Compound, Symmetry, Theory, Mean atomic volume [Å³ per atom], measured
potassium tin selenide (KSn2Se3), "P-3m1, no. 164", r2SCAN+rVV10, 27.8, -
KSn intermetallic, "I4_1/acd, no. 142", DFT-r2SCAN, 38.3, "volume = 37.93 Å³/atom (295 K, diffraction)"
CaZn2Sb2, P-3m1, vdW-DF-cx, 24.9, volume = 25.50 Å³/atom (diffraction)
Tl2Cu2SnTe4, Fmm2, DFT-HSE06, 29.3, -
indium gallium aluminum antimonide (InGaAlSb3), "Imm2, no. 44", r2SCAN+rVV10, 30.7, -
lanthanum mercury oxide (La3HgO2), "Immm, no. 71", DFT-r2SCAN, 23.4, -
Cd2SnSiP4, "I-4, no. 82", r2SCAN+rVV10, 23.0, -
silver mercury indium telluride (AgHg2InTe4), "I-42m, no. 121", DFT-r2SCAN, 34.8, -